DFT results

formula; space group; system; theory; volume [Å³ per atom]; measured
tetragonal LiZrNi2H6; P4/mmm, tetragonal; -; DFT (PBEsol); 7.3; -
LuSc2Hf6; R3m; -; r2SCAN meta-GGA; 23.5; -
cubic PtSnS; P2_13, cubic; -; DFT (PBE); 19.9; -
lanthanum orthoferrite (LaFeO3); -; -; HSE06 hybrid DFT; 12.1; volume 12.11 Å³/atom (diffraction)
tetragonal ThZrC2; I4_1/amd, tetragonal; spin polarisation off; r2SCAN meta-GGA; 16.1; -
monoclinic ordered Na0.5Li0.5SbO2; Pc, monoclinic; -; DFT (PBE); 19.1; -
YScF6; Imma; -; DFT (PBE); 23.2; -
cubic K2TlScF6; F-43m, cubic; -; r2SCAN0; 18.0; -